First-principles data

Within GGA-PBEsol, the (001) face of CsBSe₃ (P2₁/c) (5.9 Å film) is found to have an average distance from each atom to its closest neighbor of 2.297 Å, a separation of the film's two opposite outermost atomic planes of 7.260 Å and a shortest interatomic distance d_min of 1.891 Å.

PdNi3Si4 (Pm) was studied in GGA-PBE, where its DOS within ~0.4 eV of EF equals 0.284 states/eV per atom.

The (101̄0) face of HfMoP (P6̄2m) (12.0 Å film) was studied in GGA-PBE, where its surface energy σ equals 2.23 J/m2.

The (111) surface of cubic BaCl2 (Fm-3m) (4.3 Å film) was studied in PET-MAD-S 1.6 (machine-learned potential), where its surface energy σ equals 0.24 J/m2.

The (110) face of Pb₂SSe (P4/mmm) (12.0 Å film) was studied in GGA-PBEsol, where its calculated electronic band gap equals 0.96 eV. In experiments on bulk PbS0.5Se0.5 (alloy, Fm-3m), the band gap is 0.33 eV (300 K).

The (001) face of molybdomenite (PbSeO₃) (19.2 Å film) was studied in PW91 (remark: doubtful: it includes the strain energy of another functional's geometry), where its surface energy σ equals 0.08 J/m2.

Within r2SCAN+D3(BJ), a 2D sheet of PbSnI₆ (R3) (2 layers) is found to have a calculated electronic band gap of 1.07 eV.

The (010) face of InGaS₃ (Cc) (6.7 Å film) was studied in AM05, where its ionization potential (IP) equals 6.20 eV.